{"compound": "C₂H₄FNS", "space_group": "No. 2", "system": "under an applied pressure of 3 GPa", "method": "PET-OMAD-S+D3(BJ) (machine-learned potential)", "volume [Å³/atom]": 9.0}
{"compound": "Pb4PtSe2Te3", "space_group": "I4mm", "method": "r2SCAN+rVV10", "formation energy [eV/atom]": -0.37}
{"compound": "MgCoNi₂B", "space_group": "No. 123", "method": "PBEsol+DMFT", "largest lasting moment of a d shell in the paramagnet [μB]": 0.273, "largest instantaneous moment of a d shell [μB]": 1.386, "mass enhancement of the quasiparticles": 1.596}
{"compound": "PbSnZnSe3", "space_group": "I4mm", "system": "at 3 GPa", "method": "r2SCAN+rVV10", "volume [Å³/atom]": 24.2}
{"compound": "Cd3Hg2S4Se", "space_group": "I-4m2", "method": "Stillinger-Weber (force field)", "lowest optical phonon at the zone centre (negative if imaginary) [cm⁻¹]": 49.25}
{"compound": "Zr₂NiS₄", "space_group": "No. 8", "method": "GFN1-xTB (tight binding)", "remark": "doubtful: it relaxed to a cell whose proportions differ from the given one's by over 8%", "volume [Å³/atom]": 20.5}
{"compound": "L10 TiIr", "system": "-0.8% uniaxial deformation along [001]", "method": "HSE06", "remark": "doubtful", "energy relative to the unstrained cell [meV/atom]": 0.737}
{"compound": "FePd₂Mn₅", "space_group": "No. 139", "system": "under an applied pressure of 1.5 GPa", "method": "PBEsol", "remark": "doubtful", "net magnetic moment [μB/atom]": 0.73}
{"compound": "Hf₂GeSiO₈", "space_group": "No. 10", "method": "r2SCAN", "formation energy [eV/atom]": -3.01}
{"compound": "Ti₄AuAl₃", "space_group": "No. 123", "method": "HISS+SOC", "calculated band gap [eV]": 0.00}
{"compound": "Pb6SiS8", "space_group": "F-43m", "method": "WC", "calculated band gap [eV]": 2.00}
{"compound": "Ba4GaTaO8", "space_group": "Cmmm", "method": "MACE-MPA-0 (machine-learned potential)", "bulk modulus [GPa]": 94}
{"compound": "Sc₃NbCo₄", "space_group": "No. 123", "method": "BEEF-vdW", "density of states within about 0.2 eV of the Fermi level [states/eV per atom]": 0.625, "spin polarisation near the Fermi level [%]": 55.65, "largest spin moment on one atom [μB]": 0.975}
{"compound": "CrPt₇", "space_group": "No. 139", "system": "uniaxially strained by +3% along [001], zero transverse strain", "method": "PBEsol+DMFT", "calculated band gap [eV]": 0.00}
{"compound": "W₅Mo₄Fe", "space_group": "No. 123", "method": "PBEsol", "calculated band gap [eV]": 0.00}
{"compound": "Cd5Zn2Se7", "space_group": "R3m", "method": "Stillinger-Weber (force field)", "lowest optical phonon at the zone centre (negative if imaginary) [cm⁻¹]": 28.31}
{"compound": "Sn₅S₂Se₂Te", "space_group": "No. 160", "method": "mTASK", "calculated band gap [eV]": 0.53}
{"compound": "LiBaSrO6At", "space_group": "F-43m", "method": "r2SCAN", "hole mass (harmonic mean over directions) [m_e]": 1.318}
{"compound": "Zr4CrCN4", "space_group": "Imm2", "method": "MACE-MPA-0 (machine-learned potential)", "lowest optical phonon at the zone centre (negative if imaginary) [cm⁻¹]": 95.20}
{"compound": "Pd₁₀InHgSe₂", "space_group": "No. 139", "system": "-2% isotropic strain within the (001) plane", "method": "r2SCAN", "volume [Å³/atom]": 16.4}
{"compound": "NbPdSi", "space_group": "No. 62", "system": "-2.4% isotropic strain within the (010) plane", "method": "r2SCAN", "remark": "doubtful: the average over energy may be far from the value at the Fermi level itself, and can even change the other way", "density of states within about 0.4 eV of the Fermi level [states/eV per atom]": 0.528}
{"compound": "hexagonal close-packed Sn", "experimental value": "Sn (I41/amd): volume 27.06 Å³/atom (298 K, diffraction)", "method": "r2SCAN", "volume [Å³/atom]": 27.0}
{"compound": "1T-TiSe₂", "space_group": "No. 164", "system": "relaxed at 4 GPa from the octahedral 1T polytype", "experimental value": "TiSe2 (1T, normal state (1x1x1), P-3m1) at ambient pressure: band gap 0.08 eV (300 K, ARPES)", "method": "LDA", "calculated band gap [eV]": 0.00}
{"compound": "Hf₃TiTa₄Si₄", "space_group": "No. 38", "system": "-2% uniaxial deformation along [010]", "method": "PET-OMat-S (machine-learned potential)", "energy relative to the unstrained cell [meV/atom]": 7.359, "uniaxial stress, positive in tension [GPa]": -6.879}
{"compound": "TiNi₃SiGe", "space_group": "No. 187", "method": "PET-OMat-S (machine-learned potential)", "lowest optical phonon at the zone centre (negative if imaginary) [cm⁻¹]": -147.9}
{"compound": "Pd₈Ni₃Pt", "space_group": "No. 1", "system": "-1.6% uniaxial deformation along [100]", "method": "HSE06", "net magnetic moment [μB/atom]": 0.53}
{"compound": "Ti5Se4", "space_group": "I4/m", "method": "PBEsol", "density of states within about 0.2 eV of the Fermi level [states/eV per atom]": 0.723}
{"compound": "SbS₂H", "space_group": "No. 160", "method": "HSE06+D3(BJ)", "volume [Å³/atom]": 15.0}
{"compound": "Ta₃Nb₂C₅", "space_group": "No. 71", "method": "r2SCAN", "longest distance from Nb to its first shell of neighbours [Å]": 2.250}
{"compound": "Zn₂SiO₄-V", "space_group": "No. 74", "system": "+1.5% isotropic strain within the (001) plane", "experimental value": "unstrained Zn2SiO4 (Imma): volume 9.90 Å³/atom (diffraction)", "method": "rigid-ion Morse (force field)", "volume [Å³/atom]": 9.7}
{"compound": "AlAsO4", "space_group": "C2221", "experimental value": "AlAsO4 (P3121): volume 13.63 Å³/atom (293 K, diffraction)", "method": "PBEsol", "volume [Å³/atom]": 15.5}
{"compound": "TiNbAl₆", "space_group": "No. 12", "method": "PBEsol", "density of states within about 0.2 eV of the Fermi level [states/eV per atom]": 0.335}